Computed values

We ran mBEEF on WCsBr6 (R-3m) (+4.5% biaxial strain in the (0001) plane) and found that its mean atomic volume is 39 Å³ per atom.
We ran r²SCAN on AlSc2N3 (I4/mmm) (-1% biaxial strain in the (001) plane) and found that its mean atomic volume is 10 Å³ per atom.
We ran r²SCAN on Mg3ZrPd4 (P4/mmm) and found that its mean atomic volume is 16 Å³ per atom.
We ran r²SCAN on β-MoSi2 (P6222) and found that its mean atomic volume is 13 Å³ per atom. Measurements on MoSi2 (I4/mmm) find a volume of 13.42 Å³/atom (diffraction).
When GaAg2Sr (R-3m) is calculated with PET-OMAD-S (machine-learned potential), the mean atomic volume is 23 Å³ per atom.
When Ru7Nb (Fmm2) is calculated with r²SCAN, the mean atomic volume is 14 Å³ per atom.
We ran GGA-PBEsol on InAsS (P21/m) and found that its mean atomic volume is 21 Å³ per atom.
When CaB2HfO6 (R-3c) (-2.4% biaxial strain in the (0001) plane) is calculated with r²SCAN, the mean atomic volume is 11 Å³ per atom.
We ran GGA-PBEsol on AlB2-type ScB2 (+1.5% uniaxial strain along [0001]) and found that its mean atomic volume is 10 Å³ per atom. In experiments on unstrained ScB2 (P6/mmm), the volume is 10.08 Å³/atom (diffraction).
When PbSi2CGe2 (Imm2) is calculated with r²SCAN, the mean atomic volume is 22 Å³ per atom.
We ran r²SCAN on CrPdNi4 (F-43m) (remark: not the ground state) and found that its mean atomic volume is 12 Å³ per atom.
We ran MACE-MPA-0 (machine-learned potential) on NiPtZr4 (P4/mmm) and found that its mean atomic volume is 19 Å³ per atom.
We ran MACE-MPA-0 (machine-learned potential) on perovskite LuLaO3 and found that its mean atomic volume is 15 Å³ per atom.
We ran BEEF-vdW on BiGa2SbO8 (Cmmm) and found that its mean atomic volume is 12 Å³ per atom.
When defect chalcopyrite CdGa2S4 (I-4) is calculated with r²SCAN, the mean atomic volume is 23 Å³ per atom. In the lab, it shows a volume of 22.37 Å³/atom (diffraction).
When Tl3AsSe3 (R3m) (at 1.5 GPa) is calculated with HSE03, the mean atomic volume is 29 Å³ per atom. In the lab, Tl3AsSe3 (R3m) at ambient pressure shows a volume of 28.50 Å³/atom (diffraction).
When stannite Cu2ZnSiTe4 (I-42m) (-2.4% biaxial strain in the (100) plane) is calculated with HSE06, the mean atomic volume is 26 Å³ per atom.
When GaRhCa2N (P4/mmm) is calculated with GGA-PBEsol, the mean atomic volume is 18 Å³ per atom.
When Cu8PtNi (P4/m) is calculated with GGA-PBEsol, the mean atomic volume is 12 Å³ per atom.
When HgBeZn2S4 (R3m) is calculated with PET-OMat-S (machine-learned potential), the mean atomic volume is 20 Å³ per atom.
We ran LDA on Hf3Se2 (I4/mmm) (+1% uniaxial strain along [110]) and found that its mean atomic volume is 20 Å³ per atom.
When Al5Ru (P-3m1) is calculated with r²SCAN, the mean atomic volume is 15 Å³ per atom.
When Al3PAsSb (P3m1) (+2.4% biaxial strain in the (11-20) plane) is calculated with GGA-PBEsol, the mean atomic volume is 25 Å³ per atom.
When Ba2LaRuO6 (R-3) (-1% uniaxial strain along [11-20]) is calculated with GGA-PBEsol (remark: not the ground state), the mean atomic volume is 15 Å³ per atom. As measured, unstrained Ba2LaRuO6 (P-1) has a volume of 15.59 Å³/atom (diffraction).